Computed values

Compound  Space group  Case  measured  Method  Remark  Highest Γ-point phonon frequency [1/cm]
MgTiZn  P4/nmm  on the lattice of MgHfZn  -  PBEsol  without LO-TO splitting  242
Cu2GeS3  Imm2, No. 44  under uniaxial strain of -2.25% in the [010] direction, other dimensions fixed  -  HSE06  without LO-TO splitting  437
MgRh2In  Fm-3m, No. 225  -  -  HSE06  without LO-TO splitting  285
AcHgO6I  P312, No. 149  biaxial ε_∥ = -1.5%, (0001) plane  -  PBEsol  without LO-TO splitting  693
RbIrSe2  R3m, No. 160  -  -  r2SCAN  without LO-TO splitting  214
CdHfF6  Fm-3m, No. 225  -  -  PBEsol  without LO-TO splitting  647
VWCN  Pm  -  -  MACE-MPA-0 (machine-learned potential)  without LO-TO splitting  566
VTl2F4  I4/mmm  +2.4% biaxial strain in the (001) plane  -  r2SCAN  without LO-TO splitting  396
Ti2W3  R-3m, No. 166  -  -  LDA  without LO-TO splitting  283
MoGe2C3  P3m1  -  -  PBEsol  without LO-TO splitting  704
Al6Si5  R-3c, No. 167  biaxial ε_∥ = -2.4%, (0001) plane  -  r2SCAN  without LO-TO splitting  449
ZnSbP  I2_12_12_1, No. 24  -  -  LDA  without LO-TO splitting  352
delafossite CuInO2  -  +3.6% shear deformation between [11-20] and [1-100]  unstrained CuInO2 (3-layer polytype, R-3m): highest zone-centre phonon 678 cm⁻¹ (powder, Raman)  HSE06  without LO-TO splitting  676
SnSb2Te4  R-3m, No. 166  biaxial ε_∥ = -2.4%, (0001) plane  unstrained SnSb2Te4 (R-3m): highest zone-centre phonon 160.9 cm⁻¹ (Raman scattering)  rVV10  without LO-TO splitting  161
InGa2AlSb2As2  Cm  -  -  HSE06  without LO-TO splitting  339
CsRb2NaF4  Imm2, No. 44  -  -  PET-MAD-S 1.6 (machine-learned potential)  without LO-TO splitting  320
HfTi2Al4  I4/mmm, No. 139  -  -  PBEsol  without LO-TO splitting  415
cinnabar-type HgSe  -  -  HgSe (F-43m): highest zone-centre phonon 133 cm⁻¹ (90 K, Raman scattering)  rVV10  without LO-TO splitting  199
TaNbRuCu  P2/m, No. 10  -  -  MACE-MPA-0 (machine-learned potential)  without LO-TO splitting  191
HfTeH2  R-3m, No. 166  lattice fixed to that of HfSeH2  -  r²SCAN+D3(BJ)  without LO-TO splitting  1404
WMoSe4  Cm, No. 8  under an applied pressure of 4 GPa  -  r²SCAN+D3(BJ)  without LO-TO splitting  349
PdCoIn2  Fm-3m, No. 225  -  -  MACE-MPA-0 (machine-learned potential)  without LO-TO splitting  149
BaCaOSe  P63mc  on the lattice of BaCaOS  -  r2SCAN  without LO-TO splitting  570
Ba2CdTeO6  R-3, No. 148  +3.6% (0001) biaxial strain, out-of-plane dimension fixed  unstrained Ba2CdTeO6 (Fm-3m): highest zone-centre phonon 745 cm⁻¹ (powder, Raman)  r2SCAN  without LO-TO splitting  657